According to HSE06 hybrid DFT, lone Nb in HfO2 at Δμ(O) = −4.3 eV (remark: Fermi level 2 eV below the conduction edge) has a formation energy (E<sub>form</sub>) of 0.529 eV. According to HSE06 hybrid DFT, Na2BiTaO6 (space group R3) has a theoretical direct band gap of 3.16 eV. At the r2SCAN meta-GGA level, NiPdF<sub>4</sub> (space group Cmmm) shows a calculated density of 5.34 g/cm3, an energy above the convex hull of competing phases of 15 meV/atom and an atomization energy per atom of 3.86 eV per atom. According to r2SCAN meta-GGA, PaAu2Pb (space group Fm-3m) has a maximum magnetic moment on an individual atom of 1.00 Bohr magnetons, a saturation magnetic polarisation J<sub>s</sub> of 0.00 T, an abs((N_↑ − N_↓)/(N_↑ + N_↓)) at E<sub>F</sub> of 0.0 % and an energy change from FM to the most stable non-FM ordering of -62 meV per magnetic atom. According to HSE06 hybrid DFT, AsClF₄ (space group Imm2, #44) has a theoretical band-gap energy of 5.69 eV. According to VASP (PBEsol with hybrid band edges), Ge_(1−x)Si_x (x = 5%) doped with 10^20.11 cm⁻³ Ga and grown at 650 °C has a log10 of the free hole concentration p in cm⁻³ of 20.11, a compensating charge density (log10 of the value in cm⁻³) of 13.49 and a supersaturation expressed as a chemical potential difference of -0.169 eV. At the r2SCAN meta-GGA level, RuBe<sub>2</sub>Si (space group Fm-3m) shows a magnetization M of 0.00 μB/atom. According to r2SCAN meta-GGA, ScInSb2O8 (space group C2/c) has an E<sub>f</sub> of -2.13 eV per atom. At the DFT (PBEsol) level, TiMoRu<sub>2</sub>P<sub>2</sub> (space group P2<sub>1</sub>/m) shows a magnetization M of 0.00 μB/atom. At the r2SCAN meta-GGA level, α-lithium aluminum hexahydride shows a calculated density of 1.03 g/cm3, an energy above the convex hull of competing phases of -31 meV/atom and an atomization energy per atom of 2.57 eV per atom. As measured, Li3AlH6 (R-3) has a density of 1.02 g/cm³. According to r2SCAN meta-GGA, the (001) surface of RaAl2Ge2 (space group I4/mmm) has an electron work function of 1.25 eV. At the r2SCAN+rVV10 level, PdSnF8 (space group C2/m) shows an exfoliation energy of 17.9 meV Å⁻². According to r2SCAN+rVV10, CsCl-type IrAl has an E<sub>f</sub> of -1.02 eV per atom. Measurements on it find a formation enthalpy of -185 kJ/mol (give or take 0.018, by direct synthesis calorimetry). At the r2SCAN meta-GGA level, MgO: MgO with 1 C and 2 H added, and 1 Mg removed, in charge state +2, structure b68243 shows an energy change from the start of -1.12 eV. According to r2SCAN meta-GGA, Ba<sub>2</sub>AuAl (space group Amm2) has an E<sub>f</sub> of -0.49 eV per atom. According to r2SCAN meta-GGA, Ru: the Ru(0001) surface with 2 C and 2 O added, structure e8f01d has an energy change from the start of -1.16 eV.